Zr10Ni4Pt6In6Sb3Te (P1) by r²SCAN -> formation energy -0.89 eV per atom
pyrite-type copper diselenide by r²SCAN -> shear modulus 29 GPa, Young's modulus 77 GPa
Ta2WC3 (tantalum tungsten carbide) (P-6m2) by r²SCAN -> density 14.77 g/cm³, energy above competing phases 76 meV/atom, cohesive energy 8.23 eV/atom, states at Fermi level 0.13 per eV per atom
CsRb(SH)(SeH) (P21) by HSE06 -> calculated band gap 4.06 eV
SbAsSeS2 (P21), missing sulfur atom (VS) by the study of a defect in HSE06 (with r²SCAN+rVV10's lattice and size correction) -> distance of the anion vacancy's deepest level from a band edge, by HSE06 0.64 eV
intermetallic HfZn3 (Pm-3m) by r²SCAN -> density 9.74 g/cm³, energy above competing phases 26 meV/atom, cohesive energy 2.91 eV/atom, states at Fermi level 0.57 per eV per atom
In8Ga7Al16RhO48 (P2) by HSE06 -> calculated band gap with spin-orbit coupling 3.03 eV, density 4.86 g/cm³, energy above competing phases 115 meV/atom
CoMn3MoN5 (cobalt manganese molybdenum nitride) (P63mc) by r²SCAN -> bulk modulus 248 GPa
ZnBe3Se4 (I-42m), As on Se's site by r²SCAN+rVV10, against HSE06's band edges -> dopant acceptor level above the valence-band top 1.09 eV, defect's deepest level, from the nearer band edge 1.09 eV
NaDyTi2O6 (sodium dysprosium titanium oxide) (Pmn21), ion: H, by: interstitial, directions: 3 by a search for hops corrected in HSE06 (with a learned potential, which alone relaxed some or all structures) -> migration barrier for interstitial H in all three directions, by HSE06 0.71 eV
intermetallic NiSn2 (110) (Fm-3m), without spin polarization by r²SCAN -> surface energy 0.72 J/m²
monoclinic hafnia (P21/c) by r²SCAN -> volume 11.5 Å³ per atom; vs experiment: volume = 11.53 Å³/atom (diffraction)
Ba3ScTi2O9 (barium scandium titanium oxide) (Cmcm) by r²SCAN+U -> bulk modulus 129 GPa
SrZr3N4 (strontium zirconium nitride) (R-3m), (01-15) face by r²SCAN -> work function 2.85 eV
TlNbO4 (thallium niobium oxide) (P21212) by r²SCAN -> magnetic moment 0.00 μB per atom
Al3SbBr6 (P21) by HSE06 -> calculated band gap 4.23 eV